Simulation summary

MACE-MPA-0 (machine-learned potential) run on C15 Zn2Zr finished: E_form = -0.30 eV atom⁻¹; vs expt.: formation enthalpy -148 kJ/mol (298 K)
DFT-PBE run on ZnMgO2 (P3m1, #156), under biaxial strain of -1% in the (0001) plane finished: calculated E_g = 1.64 eV; vs expt.: ZnMgO2 (alloy, P63mc): band gap 4.5 eV (film)
rSCAN run on Al2GaP3 (P3m1, #156) finished: calculated E_g = 1.97 eV
DFT-PBEsol run on TaNbN2 (Cm), +1.2% uniaxial strain along [001] finished: calculated E_g = 0.00 eV